* Al3PAs2 (space group Cmc21), -1.5% uniaxial strain along [010]: PBEsol conduction-band effective mass 0.31 m₀
* Ta3LuO9 (space group P21/m), -2.25% (100) biaxial strain: r2SCAN (remark: doubtful) conduction-band effective mass 1.58 m₀
* Mn3Tb4C6 (space group R-3m): PBE unit cell dimension a 5.335 Å, unit-cell edge length c 21.90 Å
* anatase hafnium dioxide: GW (G0W0 from PBEsol) calculated min. direct gap 6.743 eV [observed: HfO2 (phase not stated): smallest direct gap 5.9 eV]
* MgLiH2 (space group P4/mmm), pressure: 10 GPa: PBEsol D(E) averaged from about 0.2 eV below to about 0.2 eV above E_F 0.203 states/eV per atom, Fermi-surface average of v_F 6.632 10⁵ m/s, Hill-averaged shear modulus G_H 22.88 GPa, isotropic Young's modulus in the Voigt–Reuss–Hill (VRH) scheme 61.73 GPa, stiffness matrix element C11 150.1 GPa, stiffness matrix element C12 46.68 GPa
* strontium lanthanum gallate (space group I4mm), +0.75% (110) biaxial strain: PBE+D3 (remark: doubtful) reciprocal of the direction-averaged inverse hole effective mass 2.449 m₀
* GeSi3 (space group Pmc21): PBEsol (remark: doubtful: the gap is so narrow that the bands may be crossed or inverted) calculated bandgap 0.14 eV
* Ru5Ir (space group R32): MACE-MPA-0 (machine-learned potential) stiffness matrix element C44 195.5 GPa, polycrystalline Poisson's ratio ν (Hill average) 0.252, polycrystalline P-wave velocity 6.993 km/s, isotropic aggregate V_S 4.028 km/s, θ_D from the mean sound velocity 552.9 K
* HfTe2 (space group P-3m1), +1% biaxial strain in the (0001) plane: rev-vdW-DF2 volume 31.5 Å³/atom
* ReSeTe (space group P-3m1): LDA D(E) averaged from about 0.2 eV below to about 0.2 eV above E_F 0.751 states/eV per atom
* Al3ScO6 (space group R-3): PBEsol Hill-averaged shear modulus G_H 115.8 GPa, isotropic Young's modulus in the Voigt–Reuss–Hill (VRH) scheme 288.0 GPa, stiffness matrix element C11 420.4 GPa, stiffness matrix element C12 128.1 GPa, stiffness matrix element C13 74.88 GPa
* Co3GeSi2 (space group Cmmm), +1% (010) biaxial strain: PBEsol net magnetic moment μ 0.28 μB/atom
* AlAgPt2Mo12 (space group P2/m): MACE-MPA-0 (machine-learned potential) (remark: without LO-TO splitting) maximum zone-center phonon frequency (no LO-TO splitting) 291 cm⁻¹
* MnCdSi2O6 (space group C2/c): PBE+U maximum local spin moment 4.610 μ_B
* Pb3AgAu (space group C2), uniaxial [001] strain of -4.5%: PBE D(E) averaged from about 0.2 eV below to about 0.2 eV above E_F 0.414 states/eV per atom
* Mg2CdZnO4 (space group P3m1): PBE conduction-band effective mass 0.24 m₀
* Al3In2N5 (space group R3m): LDA reciprocal of the direction-averaged inverse hole effective mass 0.556 m₀
* CdCl2-type nickel dichloride (space group R-3m), pressure: 4.5 GPa: PBEsol net magnetic moment μ 0.67 μB/atom
* Li4MoCrO8 (space group Amm2), -1.6% uniaxial strain along [010]: PBEsol volume 11.1 Å³/atom
* Ru3W (space group Pmmm): SCAN ΔE_f 0.08 eV/atom
* LiCuIn2Te4 (space group I-4): PBE conduction-band effective mass 0.09 m₀
* potassium hexafluorotitanate(IV) (space group P-3m1): r²SCAN+D3(BJ)-ATM calculated min. direct gap 5.484 eV
* Bi2SeTe2 (space group Cm): GFN1-xTB (tight binding) volume 26.5 Å³/atom
* P2FeGaO6 (space group R3m): PBEsol reciprocal of the direction-averaged inverse hole effective mass 2.310 m₀, maximum local spin moment 3.949 μ_B
* Ni5Pd4Fe2Mn (space group Pmm2), +1.2% (100) biaxial strain: PBEsol unit cell dimension a 3.632 Å, length of lattice vector b 3.734 Å, unit-cell edge length c 10.97 Å, crystal density 9.890 g/cc, nearest-neighbor distance averaged over all atoms 2.521 Å, shortest center-to-vertex distance in the Mn coordination polyhedron 2.586 Å
* In5AlP6 (space group P3m1): PET-OMat-S (machine-learned potential) (remark: without LO-TO splitting) maximum zone-center phonon frequency (no LO-TO splitting) 423 cm⁻¹
* CSi5 (space group P3m1): PBEsol stiffness matrix element C33 266.4 GPa, stiffness matrix element C44 55.30 GPa
* GaInN2 (space group Cm), +2.4% (010) biaxial strain: HSE06@PBE calculated bandgap 1.19 eV [observed: In0.5Ga0.5N (alloy, wurtzite, P63mc): band gap 1.75 eV (film, 295 K, optical absorption)]
* NiCoGeSi (space group Pm): PBE (remark: doubtful: it includes the strain energy of another functional's geometry) ΔE_f -0.35 eV/atom
* Sn5S2SeTe2 (space group I4mm): MACE-MPA-0 (machine-learned potential) lowest optical phonon frequency at Γ (imaginary shown as negative) -103.6 cm⁻¹
* AlGa2In2Sb5 (space group Imm2), -1.5% (001) biaxial strain: PBE average in-plane normal stress (+ tensile, − compressive) -1.055 GPa
* Re2CuGa (space group P4/mmm): r2SCAN volume 13.5 Å³/atom